Compound & Symmetry & Case & Theory & Remark & Result & experiment \\
\hline
Hf₂NSe & No. 194 & - & SevenNet-0 (machine-learned potential) & - & bulk modulus B 172 GPa & - \\
MgAgVO4 & I-4 & - & DFT-HSE06 & - & calculated minimum direct energy gap 4.047 eV; reciprocal of the direction-averaged inverse hole effective mass 2.076 m₀ & - \\
sodium ozonide & No. 4 & under uniaxial strain of +0.5% in the [001] direction & DFT-r2SCAN & - & maximum first-shell bond length around oxygen 1.352 angstrom; average Poisson strain -0.320 % & - \\
copper trifluoride & No. 167 & (10-10) biaxial strain, ε = -1.2% & PBEsol+DMFT & - & maximum long-time d-shell magnetic moment in the paramagnetic phase 1.781 Bohr magnetons; largest instantaneous d-shell magnetic moment 1.832 Bohr magnetons & - \\
HfVGa & No. 74 & - & DFT-r2SCAN & - & resistivity ρ at 300 K 79.3 μΩ·cm & - \\
AgGeSeS₂ & No. 12 & (001) biaxial strain, ε = +3% & rVV10 & - & average DOS within approximately ±0.2 eV of the Fermi level 0.599 states/eV per atom; energy relative to the unstrained structure 5.834 meV per atom; average in-plane normal stress (+ tensile, − compressive) 1.295 GPa & - \\
Cd₄Zn₃S₆Se & No. 160 & - & DFT (LDA) & - & calculated electronic band gap 0.50 eV & - \\
MgCd3S4 & P-43m & - & DFT-PBEsol & - & mean high-frequency relative permittivity 5.612; n_avg (long-wavelength limit, mean over directions) 2.369; birefringence (ne − no) 0.000 & - \\
CaHOI & P63mc & at 1.5 GPa & DFT-HSE06 & - & calculated electronic band gap 4.49 eV & - \\
PtPdNi₂Si₂ & No. 99 & +1.6% uniaxial deformation along [001], cell otherwise fixed & DFT-HSE06 & - & average DOS within approximately ±0.2 eV of the Fermi level 0.109 states/eV per atom; energy relative to the unstrained structure 3.630 meV per atom; axial stress under uniaxial loading (tensile positive) 5.834 GPa & - \\
α-quartz SiO2 & P3221 & +4.5% shear strain between [1-100] and [0001] & PET-OMAD-S (machine-learned potential) & without LO-TO splitting & ω_max(Γ) 1140 cm^-1 & unstrained SiO2 (P3221): highest zone-centre phonon = 1157 cm⁻¹ (1.5 K, infrared reflectivity fit) \\
Au₂AgZn & No. 123 & - & PET-OMAD-S (machine-learned potential) & - & E_form -0.16 eV per atom & - \\